Computed values

Sn3STe2 [Cm, No. 8] by GGA-PBEsol (remark: without LO-TO splitting) => highest optical phonon frequency at Γ 181 1/cm
NiZnAs [F-43m] by mBEEF => calculated band gap 0.00 eV
Pt4SnSi3S4 [P1] by OFR2 => calculated band gap 1.01 eV
Ru2AuAl3 [Cmmm, No. 65] by r²SCAN => electron-phonon mass enhancement parameter λ 0.102, electronic mean free path at room temperature 47.40 nm
ZrCu2Ni2Ga [Imm2, No. 44], under biaxial strain of +1% in the (001) plane, other dimensions fixed by vdW-DF => density of states within about 0.2 eV of the Fermi energy 0.730 states/eV per atom
CaPdAs [P-6m2] by RPA@r2SCAN => E_f -0.97 eV atom⁻¹
ordered In0.4Al0.6P0.8Sb0.2 [R3m, No. 160], under biaxial strain of -1% in the (11-20) plane by PET-OMat-S (machine-learned potential) => min. optical phonon freq. at Γ (imag. as negative) 39.42 1/cm
ordered Al0.5In1.5SnS [C2, No. 5] by r²SCAN => volume per atom 29.4 A^3/atom
ZnY2ScN [P4/mmm, No. 123] by r2SCAN+D3(BJ)-ATM => density of states within about 0.2 eV of the Fermi energy 0.629 states/eV per atom
ScNi4Au [F-43m], +3.6% uniaxial strain along [111] by rev-vdW-DF2 => density of states within about 0.2 eV of the Fermi energy 1.083 states/eV per atom, elastic strain energy 11.49 meV per atom, tension-positive uniaxial stress 7.558 GPa
Cd2Zn2STe3 [P3m1] by AM05 (remark: doubtful: the gap is so narrow that the bands may be inverted) => direction-averaged hole mass m_h (harmonic mean) 0.182 m_0
Zn3Al2 [I4/mmm, No. 139] by GGA-PBEsol (remark: without LO-TO splitting) => highest optical phonon frequency at Γ 237 1/cm
AlPt [Pm-3m], on the lattice of ScPt by DFT-LDA (remark: doubtful) => average electron speed at the Fermi level 8.919 10⁵ m/s
Pd2CuSn4 [R-3m], -1.6% biaxial strain in the (10-10) plane by r²SCAN => strain along the (10-10) plane normal 1.980 %
L10 NiFe, -1.5% [100] uniaxial strain by MACE-MPA-0 (machine-learned potential) => volume per atom 11.3 A^3/atom [lab value: unstrained NiFe (P4/mmm): volume = 11.49 Å³/atom (diffraction)]
YBS3 [C2/m, No. 12] by GGA-PBEsol => min. optical phonon freq. at Γ (imag. as negative) 108.0 1/cm
Nb2W3Al [R-3m, No. 166] by GGA-PBEsol (remark: without LO-TO splitting) => highest optical phonon frequency at Γ 486 1/cm
CsBa2O6At [R-3, No. 148] by PET-MAD-S 1.6 (machine-learned potential) => min. optical phonon freq. at Γ (imag. as negative) 74.99 1/cm
CsRbSeF6 [P3m1, No. 156] by HSE => calculated band gap 5.77 eV
Na2LiS3 [Cm, No. 8] by r²SCAN (remark: without LO-TO splitting) => highest optical phonon frequency at Γ 464 1/cm
ordered CsK0.5Rb0.5Se0.75S0.25 [Fmm2, No. 42] by HSE => calculated band gap 2.63 eV
TiCuSiP [P4/nmm] by r²SCAN => calculated band gap 0.00 eV
ordered In0.25Ga0.75P0.75Sb0.25 [Pm, No. 6], +2.25% [010]/[100] shear strain by PBE0 => calculated band gap 1.23 eV
Mg3BN3 [P4/mmm, No. 123], -1.2% [110] uniaxial strain by r²SCAN => volume per atom 10.6 A^3/atom [lab value: unstrained Mg3BN3 (P63/mmc): volume = 12.46 Å³/atom (diffraction)]
Nb2Pt [I4/mcm] by PET-OMat-S (machine-learned potential) => E_f -0.37 eV atom⁻¹
Zr2PbGeS6Se2 [Cm, No. 8], under an applied pressure of 3 GPa by r2SCAN+D3(BJ) => min. optical phonon freq. at Γ (imag. as negative) 39.10 1/cm
Fr3Cs2HBr4 [C2/m, No. 12] by GGA-PBEsol => bulk modulus B 11 GPa
B3 BeTe, under biaxial strain of -1.2% in the (110) plane by vdW-DF3-opt1 => elastic strain energy 3.025 meV per atom, mean in-plane normal stress in the tension-positive convention -1.684 GPa
ordered Hf0.25Zr0.5Ti0.25O2 [I-42m, No. 121] by HSE => lattice parameter a 5.021 Å, c-axis lattice parameter 10.41 Å, density ρ 6.791 g/cc, mean NN distance 1.972 Å, shortest Hf nearest-neighbour distance 2.187 Å, distance from hafnium to the furthest atom in its first coordination sphere 2.195 Å
zircon-type LuVO4 [I41/amd], at 6 GPa by PBE0+SOC => calculated band gap 5.29 eV [lab value: LuVO4 (I41/amd) at ambient pressure: band gap = 3.8 eV (single crystal)]
RbKPb2S3 [Cm, No. 8] by HSE (remark: doubtful: the cell and its end members may not have kept one structure) => mixing enthalpy with respect to C2/m K2Pb2S3 and C2/m Rb2Pb2S3 0.365 meV per atom
WCrB2 [Amm2, No. 38] by AM05 => density of states within about 0.2 eV of the Fermi energy 0.579 states/eV per atom, average electron speed at the Fermi level 4.128 10⁵ m/s